Computed values

## In2AlP2As (P3m1)
PBE+D3 results
transverse speed of sound in a polycrystal: 2.730 km/s
elastic Debye temperature: 309.6 K

## rock-salt VN (Fm-3m)
DFT-PBE results
transverse speed of sound in a polycrystal: 5.115 km/s
elastic Debye temperature: 823.8 K
expt.: Debye temperature = 420 K (calorimetric)

## MgGa2O4 (R3m)
DFT-PBE results
transverse speed of sound in a polycrystal: 3.926 km/s
elastic Debye temperature: 592.6 K

## CSi2O6 (C2)
DFT-r2SCAN results
transverse speed of sound in a polycrystal: 4.829 km/s
elastic Debye temperature: 730.0 K

## anatase-type ZrO2 (I41/amd)
DFT-r2SCAN results
transverse speed of sound in a polycrystal: 2.896 km/s
elastic Debye temperature: 401.5 K
expt.: ZrO2 (phase not stated): transverse speed of sound = 3660 m/s (ceramic, sample density 5.70 g/cm3)

## hcp Pd (P63/mmc)
DFT-PBE results
transverse speed of sound in a polycrystal: 1.742 km/s
elastic Debye temperature: 236.2 K
expt.: Pd (fcc, Fm-3m): transverse speed of sound = 1900 m/s, Debye temperature = 274 K

## Ge (Ia-3)
PET-MAD-S 1.6 (machine-learned potential) results
transverse speed of sound in a polycrystal: 2.700 km/s
elastic Debye temperature: 321.3 K
expt.: Ge (Fd-3m): transverse speed of sound = 3.26 km/s, Debye temperature = 374 K (compiled low-temperature limit)

## TaNbC2 (Fd-3m)
SevenNet-0 (machine-learned potential) results
transverse speed of sound in a polycrystal: 3.500 km/s
elastic Debye temperature: 518.7 K

## rock-salt InN
DFT-r2SCAN results
transverse speed of sound in a polycrystal: 3.601 km/s
elastic Debye temperature: 511.6 K
expt.: InN (P63mc): Debye temperature = 660 K (298 K)

## NbP (P63/mmc), starting from the NiAs-type structure
DFT-PBE results
transverse speed of sound in a polycrystal: 4.102 km/s
elastic Debye temperature: 537.9 K

## CSi3 (Cmcm)
DFT-PBEsol results
transverse speed of sound in a polycrystal: 4.546 km/s
elastic Debye temperature: 617.4 K

## Hg3SeTe2 (P3m1), on the lattice of Cd3SeTe2
DFT-PBE results
remark: doubtful: the k-mesh, or the interpolation on it, may be too coarse
transverse speed of sound in a polycrystal: 1.259 km/s
elastic Debye temperature: 130.3 K